crystal & space group & system & method & remark & result & experiment \\
\hline
ilmenite-type ZnSnO$_{3}$ & R$\bar{3}$, #148 & - & SCAN0 & - & theoretical largest gap near E$_{F}$ 4.483 eV; theoretical energy separation between the highest filled and lowest empty states 4.483 eV & optical gap = 3.7 eV (at an unstated temperature, by optical absorption) \\
cubic V$_{4}$Mn$_{3}$Mo & Im$\bar{3}$m, #229 & - & PET-OMat-S (machine-learned potential) & - & shear sound speed (polycrystalline) 3.598 km/s; Debye temperature Θ$_{D}$ from the average sound velocity 514.6 K & - \\
monoclinic CoTe$_{2}$ & C2/m, #12 & - & PBEsol+DMFT & - & largest screened d-shell local moment in the paramagnetic phase 0.196 Bohr magnetons; largest equal-time local magnetic moment of any d shell 1.371 Bohr magnetons; quasi-particle mass in units of the bare band mass 1.317 & - \\
monoclinic Ga$_{3}$NPAs & Cm, #8 & Sb replacing As (Sb$_{As}$) (site 1 of 2), 1 in 6 & HSE06 & - & near-Fermi-level density of states (DOS, window half-width ≈ 0.4 eV) 0.017 states/eV per atom & - \\
tetragonal Ca$_{2}$Pt$_{3}$InAl$_{4}$ & P$\bar{4}$m2, #115 & neutral interstitial Ca (Ca$_{i}$), 30-atom cell, from the pure elements & HSE06 & doubtful: it includes the strain energy of another functional's geometry & defect formation energy 2.50 eV & - \\
monoclinic Cu$_{3}$O$_{2}$F$_{2}$ & P2$_{1}$/c, #14 & (010) surface, 9.0 Å film & HSE06 & - & average nearest-neighbour interatomic distance 1.894 Å; z$_{max}$ − z$_{min}$ of the slab's atomic positions 7.726 Å; shortest interatomic distance 1.802 Å & - \\
orthorhombic BaUSi$_{2}$O$_{8}$ & Cmcm, #63 & - & HSE06 & - & theoretical largest gap near E$_{F}$ 4.676 eV; theoretical energy separation between the highest filled and lowest empty states 4.676 eV & - \\
monoclinic ordered HfSe$_{1.5}$Te$_{0.5}$ & C2/m, #12 & neutral O in an interstitial position (O$_{i}$), 24-atom cell & r2SCAN & - & near-Fermi-level density of states (DOS, window half-width ≈ 0.4 eV) 0.055 states/eV per atom & - \\
Zr5Ti3Pd2Au2 & Imm2 & - & PET-OMat-S (machine-learned potential) & - & ΔH$_{f}$ -0.41 eV per atom & - \\
monoclinic Bi$_{2}$Sb$_{2}$STe$_{5}$ & Cm, #8 & neutral antisite Sb on the Te sublattice (Sb$_{Te}$) (site 5 of 5), 30-atom cell, from the pure elements & rev-vdW-DF2 & - & defect formation energy 0.62 eV & - \\
hexagonal LaNi$_{4}$Cu & P$\bar{6}$m2, #187 & Au replacing Cu (Au$_{Cu}$), 1 in 6 & PBEsol & doubtful: two programs disagree under PBEsol & net spin magnetic moment per cell 3.646 Bohr magnetons & - \\
tetragonal PdAg$_{8}$ & I4/mmm, #139 & - & N12 & - & volume per atom 16.8 Å^3/atom & - \\